Calculated properties

| Formula | Symmetry | System | Theory | Remark | Result | lab value |
|---|---|---|---|---|---|---|
| Mg2HgZnTe4 | C2, no. 5 | - | HSE06@PBE | - | calculated band gap E_g 1.88 eV | - |
| NaLi2Sc3N3Cl3 | Cm, no. 8 | - | PET-MAD-S 1.6+D3(BJ) (machine-learned potential) | - | mean atomic volume 14.5 Å³ per atom | - |
| rhombohedral bismuth selenide | R-3m, no. 166 | - | PBE+D3(BJ) | - | mean atomic volume 28.2 Å³ per atom | volume 28.38 Å³/atom (diffraction) |
| Ba2SnTiO6 | Fm-3m, no. 225 | substitutional In impurity at the Sn site, substituted fraction x = 1/4 | r2SCAN+rVV10 | doubtful: it includes the strain energy of another functional's geometry | substitution energy 2.32 eV | - |
| TiVO4 | P-421m | - | r2SCAN+rVV10 | - | density of states within about 0.4 eV of the Fermi energy 0.351 states/eV per atom; spin polarisation in the vicinity of the Fermi level 99.51 %; highest spin magnetic moment among all atomic sites 0.803 μB | - |
| 2H-SiGe | - | (11-20) face, 11.9 Å layer with hydrogen surface passivation | HSE06 | - | calculated minimum direct energy gap 2.151 eV | - |
| W2Mo | Cmmm, no. 65 | - | PBEsol | - | calculated band gap E_g 0.00 eV | - |
| thorium silicate | I41/amd, no. 141 | substitutional La impurity at the Th site, substituted fraction x = 1/8 | r2SCAN | - | lattice constant a 7.158 Å; lattice parameter c 6.352 Å; average distance from the dopant site to its 8 nearest neighbors 2.482 Å; relative change in mean atomic volume 0.570 % | - |
| HfWFe2 | P4/mmm, no. 123 | - | RPBE | - | magnetization M 0.47 Bohr magnetons per atom | - |
| rhombohedral Bi | R-3m | (0001) surface, 11.5 Å film | PET-MAD-S 1.6 (machine-learned potential) | - | specific surface energy 0.16 J/m² | Bi (phase not stated): mean surface energy 0.55 J/m² (523 K, approximate value) |
| MoRu5 | P-6m2, no. 187 | substitutional Co impurity at the Ru site (site 3 of 3), dopant: Co, 5% | PBE | - | density of states within about 0.4 eV of the Fermi energy 0.918 states/eV per atom | - |
| LiCuCl2 | P3m1, no. 156 | (11-20) face, 7.8-Å-thick slab | r2SCAN | - | VBM depth below vacuum 5.44 eV | - |
| zirconia | - | film with its surfaces parallel to the (001) planes, ca. 8 Å thick, outermost oxygen exchanged for selenium | PBE | - | VBM depth below vacuum 5.83 eV | - |
| Sc8AlInN10 | P-1, no. 2 | - | LDA | doubtful: it includes the strain energy of another functional's geometry | formation energy referenced to the C2/m phases of Sc4InN5 and Sc4AlN5 6.594 meV atom⁻¹ | - |
| anti-rutile dititanium nitride | - | - | PBEsol | - | mean atomic volume 12.1 Å³ per atom | volume 12.37 Å³/atom (diffraction) |
| Al4PAs2Sb | Cm, no. 8 | (010) face, 10.2-Å-thick slab | LDA | - | VBM depth below vacuum 5.41 eV | - |